DFT results

Q: What does r²SCAN+rVV10 and r²SCAN give for MgGa2Te4 in #82?
A: The 11 component of the elastic stiffness tensor in Voigt notation is 46.2 GPa, the 12 component of the elastic stiffness tensor in Voigt notation is 19.6 GPa, the 13 component of the elastic stiffness tensor in Voigt notation is 27.8 GPa, the 33 component of the elastic stiffness tensor in Voigt notation is 47.7 GPa, the 44 component of the elastic stiffness tensor in Voigt notation is 26.2 GPa and the 66 component of the elastic stiffness tensor in Voigt notation is 20.7 GPa.

Task: estimate the DFT (r2SCAN) result for Zn4V2O9 in #4.
Answer: 11 component of the elastic stiffness tensor in Voigt notation 156 GPa, 12 component of the elastic stiffness tensor in Voigt notation 83.0 GPa, 13 component of the elastic stiffness tensor in Voigt notation 92.9 GPa, 22 component of the elastic stiffness tensor in Voigt notation 155 GPa, 23 component of the elastic stiffness tensor in Voigt notation 88.3 GPa and 33 component of the elastic stiffness tensor in Voigt notation 180 GPa

Q: What does r²SCAN+U+rVV10 and HSE06 give for MoOF3 in #8?
A: The 46 component of the elastic stiffness tensor in Voigt notation is -1.8 GPa.

Task: estimate the DFT (r2SCAN) result for BaLaGa3O7 in Cmm2.
Answer: 11 component of the elastic stiffness tensor in Voigt notation 203 GPa, 12 component of the elastic stiffness tensor in Voigt notation 73.8 GPa, 13 component of the elastic stiffness tensor in Voigt notation 76.2 GPa, 22 component of the elastic stiffness tensor in Voigt notation 169 GPa, 23 component of the elastic stiffness tensor in Voigt notation 61.5 GPa and 33 component of the elastic stiffness tensor in Voigt notation 163 GPa

Q: What does DFT (r2SCAN) give for Sn3(PO4)F3 in #146?
A: The 15 component of the elastic stiffness tensor in Voigt notation is 2.2 GPa.

Q: What does DFT (r2SCAN) give for Ca2Mg2GeSi in P4mm?
A: The 11 component of the elastic stiffness tensor in Voigt notation is 115 GPa, the 12 component of the elastic stiffness tensor in Voigt notation is 7.4 GPa, the 13 component of the elastic stiffness tensor in Voigt notation is 30.5 GPa, the 33 component of the elastic stiffness tensor in Voigt notation is 92.3 GPa, the 44 component of the elastic stiffness tensor in Voigt notation is 40.2 GPa and the 66 component of the elastic stiffness tensor in Voigt notation is 36.8 GPa.

Q: What does DFT (r2SCAN) give for CaPtTeO6 in #149?
A: The 11 component of the elastic stiffness tensor in Voigt notation is 259 GPa, the 12 component of the elastic stiffness tensor in Voigt notation is 125 GPa, the 13 component of the elastic stiffness tensor in Voigt notation is 67.4 GPa, the 33 component of the elastic stiffness tensor in Voigt notation is 115 GPa, the 44 component of the elastic stiffness tensor in Voigt notation is 49.9 GPa and the 15 component of the elastic stiffness tensor in Voigt notation is -8.3 GPa.

Task: estimate the DFT (r2SCAN) result for orthorhombic ZnSnN2 in Pna21.
Answer: 11 component of the elastic stiffness tensor in Voigt notation 259 GPa, 12 component of the elastic stiffness tensor in Voigt notation 112 GPa, 13 component of the elastic stiffness tensor in Voigt notation 90.2 GPa, 22 component of the elastic stiffness tensor in Voigt notation 247 GPa, 23 component of the elastic stiffness tensor in Voigt notation 87.9 GPa and 33 component of the elastic stiffness tensor in Voigt notation 277 GPa

Task: estimate the DFT (r2SCAN) result for Ba2Y3Si2O8F5 in #32.
Answer: 44 component of the elastic stiffness tensor in Voigt notation 46.7 GPa, 55 component of the elastic stiffness tensor in Voigt notation 43.0 GPa and 66 component of the elastic stiffness tensor in Voigt notation 54.1 GPa

Q: What does DFT (r2SCAN) give for Pb3Zr2TiO9 in #8?
A: The 46 component of the elastic stiffness tensor in Voigt notation is 12.9 GPa.

Q: What does DFT (r2SCAN) give for MgHgZn2S4 in I-42m?
A: The 11 component of the elastic stiffness tensor in Voigt notation is 85.6 GPa, the 12 component of the elastic stiffness tensor in Voigt notation is 57.7 GPa, the 13 component of the elastic stiffness tensor in Voigt notation is 58.7 GPa, the 33 component of the elastic stiffness tensor in Voigt notation is 93.2 GPa, the 44 component of the elastic stiffness tensor in Voigt notation is 33.8 GPa and the 66 component of the elastic stiffness tensor in Voigt notation is 37.1 GPa.

Q: What does DFT (r2SCAN) give for ZnHfN2 in P3m1?
A: The 11 component of the elastic stiffness tensor in Voigt notation is 380 GPa, the 12 component of the elastic stiffness tensor in Voigt notation is 138 GPa, the 13 component of the elastic stiffness tensor in Voigt notation is 97.2 GPa, the 33 component of the elastic stiffness tensor in Voigt notation is 386 GPa, the 44 component of the elastic stiffness tensor in Voigt notation is 57.3 GPa and the 14 component of the elastic stiffness tensor in Voigt notation is 6.0 GPa.

Q: What does DFT (r2SCAN) give for Ag3PdF7 in Cm?
A: The 46 component of the elastic stiffness tensor in Voigt notation is -5.2 GPa.

Task: estimate the r²SCAN+rVV10 and r²SCAN result for Sr4OBr6 in P63mc.
Answer: 11 component of the elastic stiffness tensor in Voigt notation 60.1 GPa, 12 component of the elastic stiffness tensor in Voigt notation 27.5 GPa, 13 component of the elastic stiffness tensor in Voigt notation 23.5 GPa, 33 component of the elastic stiffness tensor in Voigt notation 54.8 GPa and 44 component of the elastic stiffness tensor in Voigt notation 14.1 GPa

Q: What does DFT (r2SCAN) give for Cu3VTe2Se2 in #35?
A: The 11 component of the elastic stiffness tensor in Voigt notation is 78.2 GPa, the 12 component of the elastic stiffness tensor in Voigt notation is 22.2 GPa, the 13 component of the elastic stiffness tensor in Voigt notation is 21.3 GPa, the 22 component of the elastic stiffness tensor in Voigt notation is 63.4 GPa, the 23 component of the elastic stiffness tensor in Voigt notation is 20.1 GPa and the 33 component of the elastic stiffness tensor in Voigt notation is 67.4 GPa.

Q: What does r²SCAN+rVV10 and r²SCAN give for BaAu2SnS4 in C2221?
A: The 11 component of the elastic stiffness tensor in Voigt notation is 89.3 GPa, the 12 component of the elastic stiffness tensor in Voigt notation is 34.5 GPa, the 13 component of the elastic stiffness tensor in Voigt notation is 36.4 GPa, the 22 component of the elastic stiffness tensor in Voigt notation is 46.3 GPa, the 23 component of the elastic stiffness tensor in Voigt notation is 22.6 GPa and the 33 component of the elastic stiffness tensor in Voigt notation is 46.6 GPa.

Task: estimate the r²SCAN+rVV10 and r²SCAN result for KBiP2Se6 in P21.
Answer: 44 component of the elastic stiffness tensor in Voigt notation 17.4 GPa, 55 component of the elastic stiffness tensor in Voigt notation 13.0 GPa, 66 component of the elastic stiffness tensor in Voigt notation 10.6 GPa, 15 component of the elastic stiffness tensor in Voigt notation 1.1 GPa, 25 component of the elastic stiffness tensor in Voigt notation 0.6 GPa and 35 component of the elastic stiffness tensor in Voigt notation 2.7 GPa

Task: estimate the r²SCAN+rVV10 and r²SCAN result for KLaGeSe4 in #4.
Answer: 11 component of the elastic stiffness tensor in Voigt notation 56.0 GPa, 12 component of the elastic stiffness tensor in Voigt notation 14.0 GPa, 13 component of the elastic stiffness tensor in Voigt notation 12.7 GPa, 22 component of the elastic stiffness tensor in Voigt notation 50.1 GPa, 23 component of the elastic stiffness tensor in Voigt notation 10.1 GPa and 33 component of the elastic stiffness tensor in Voigt notation 35.1 GPa

Q: What does DFT (r2SCAN) give for CuGaSiSe4 in I-4?
A: The 11 component of the elastic stiffness tensor in Voigt notation is 69.3 GPa, the 12 component of the elastic stiffness tensor in Voigt notation is 23.3 GPa, the 13 component of the elastic stiffness tensor in Voigt notation is 38.9 GPa, the 33 component of the elastic stiffness tensor in Voigt notation is 70.5 GPa, the 44 component of the elastic stiffness tensor in Voigt notation is 40.3 GPa and the 66 component of the elastic stiffness tensor in Voigt notation is 30.5 GPa.

In the lab, TeO2 (P41212) shows a C11 of 53.2 GPa, a C12 of 48.6 GPa (paratellurite, 298 K), a C13 of 21.8 GPa (single crystal), a C33 of 108.5 GPa, a C44 of 26.5 GPa (single crystal) and a C66 of 66 GPa (paratellurite, single crystal, constant electric field).
Task: estimate the DFT (r2SCAN) result for α-TeO2 in #92.
Answer: 11 component of the elastic stiffness tensor in Voigt notation 51.8 GPa, 12 component of the elastic stiffness tensor in Voigt notation 47.1 GPa, 13 component of the elastic stiffness tensor in Voigt notation 18.3 GPa, 33 component of the elastic stiffness tensor in Voigt notation 89.1 GPa, 44 component of the elastic stiffness tensor in Voigt notation 26.4 GPa and 66 component of the elastic stiffness tensor in Voigt notation 60.6 GPa

Task: estimate the r²SCAN+rVV10 and r²SCAN result for wurtzite-stannite Ag2HgSnS4.
Answer: 44 component of the elastic stiffness tensor in Voigt notation 9.9 GPa, 55 component of the elastic stiffness tensor in Voigt notation 10.4 GPa and 66 component of the elastic stiffness tensor in Voigt notation 9.9 GPa

Task: estimate the r²SCAN+rVV10 and r²SCAN result for TeSe2 in C2.
Answer: 46 component of the elastic stiffness tensor in Voigt notation -12.0 GPa

Task: estimate the r²SCAN and HSE06 result for CuS3O9 in #9.
Answer: 11 component of the elastic stiffness tensor in Voigt notation 45.3 GPa, 12 component of the elastic stiffness tensor in Voigt notation 32.9 GPa, 13 component of the elastic stiffness tensor in Voigt notation 31.2 GPa, 22 component of the elastic stiffness tensor in Voigt notation 56.3 GPa, 23 component of the elastic stiffness tensor in Voigt notation 30.6 GPa and 33 component of the elastic stiffness tensor in Voigt notation 40.3 GPa

Q: What does DFT (r2SCAN) give for Cd5(BO3)3F in #8?
A: The 11 component of the elastic stiffness tensor in Voigt notation is 177 GPa, the 12 component of the elastic stiffness tensor in Voigt notation is 80.1 GPa, the 13 component of the elastic stiffness tensor in Voigt notation is 103 GPa, the 22 component of the elastic stiffness tensor in Voigt notation is 148 GPa, the 23 component of the elastic stiffness tensor in Voigt notation is 84.9 GPa and the 33 component of the elastic stiffness tensor in Voigt notation is 162 GPa.

Task: estimate the r²SCAN+rVV10 and r²SCAN result for Al2S3 in Cmc21.
Answer: 44 component of the elastic stiffness tensor in Voigt notation 8.2 GPa, 55 component of the elastic stiffness tensor in Voigt notation 42.6 GPa and 66 component of the elastic stiffness tensor in Voigt notation 14.3 GPa

Q: What does DFT (r2SCAN) give for wurtzstannite Cu2ZnGeS4?
A: The 11 component of the elastic stiffness tensor in Voigt notation is 133 GPa, the 12 component of the elastic stiffness tensor in Voigt notation is 61.5 GPa, the 13 component of the elastic stiffness tensor in Voigt notation is 46.3 GPa, the 22 component of the elastic stiffness tensor in Voigt notation is 132 GPa, the 23 component of the elastic stiffness tensor in Voigt notation is 47.3 GPa and the 33 component of the elastic stiffness tensor in Voigt notation is 168 GPa.

Task: estimate the DFT (r2SCAN) result for Bi6ZnO8(SO4)2 in #5.
Answer: 44 component of the elastic stiffness tensor in Voigt notation 29.6 GPa, 55 component of the elastic stiffness tensor in Voigt notation 37.1 GPa, 66 component of the elastic stiffness tensor in Voigt notation 20.2 GPa, 15 component of the elastic stiffness tensor in Voigt notation 2.3 GPa, 25 component of the elastic stiffness tensor in Voigt notation -0.5 GPa and 35 component of the elastic stiffness tensor in Voigt notation -3.4 GPa

Q: What does DFT (r2SCAN) give for MgCdGe2P4 in #82?
A: The 16 component of the elastic stiffness tensor in Voigt notation is -0.9 GPa.

Task: estimate the r²SCAN+rVV10 and r²SCAN result for gamma-Hf(H2PO4)(PO4)·2H2O.
Answer: 44 component of the elastic stiffness tensor in Voigt notation 4.7 GPa, 55 component of the elastic stiffness tensor in Voigt notation 10.6 GPa, 66 component of the elastic stiffness tensor in Voigt notation 14.6 GPa, 15 component of the elastic stiffness tensor in Voigt notation 3.9 GPa, 25 component of the elastic stiffness tensor in Voigt notation 6.8 GPa and 35 component of the elastic stiffness tensor in Voigt notation 1.9 GPa

Task: estimate the r²SCAN+rVV10 and r²SCAN result for C2H2CaO4 in P43212.
Answer: 11 component of the elastic stiffness tensor in Voigt notation 115 GPa, 12 component of the elastic stiffness tensor in Voigt notation 10.8 GPa, 13 component of the elastic stiffness tensor in Voigt notation 21.1 GPa, 33 component of the elastic stiffness tensor in Voigt notation 37.1 GPa, 44 component of the elastic stiffness tensor in Voigt notation 7.1 GPa and 66 component of the elastic stiffness tensor in Voigt notation 3.7 GPa

Q: What does DFT (r2SCAN) give for HfSnO4 in I41md?
A: The 11 component of the elastic stiffness tensor in Voigt notation is 436 GPa, the 12 component of the elastic stiffness tensor in Voigt notation is 21.5 GPa, the 13 component of the elastic stiffness tensor in Voigt notation is 157 GPa, the 33 component of the elastic stiffness tensor in Voigt notation is 434 GPa, the 44 component of the elastic stiffness tensor in Voigt notation is 104 GPa and the 66 component of the elastic stiffness tensor in Voigt notation is 41.4 GPa.

Task: estimate the DFT (r2SCAN) result for Ca3GeS4 in Pmm2.
Answer: 11 component of the elastic stiffness tensor in Voigt notation 115 GPa, 12 component of the elastic stiffness tensor in Voigt notation 22.2 GPa, 13 component of the elastic stiffness tensor in Voigt notation 44.8 GPa, 22 component of the elastic stiffness tensor in Voigt notation 133 GPa, 23 component of the elastic stiffness tensor in Voigt notation 19.7 GPa and 33 component of the elastic stiffness tensor in Voigt notation 104 GPa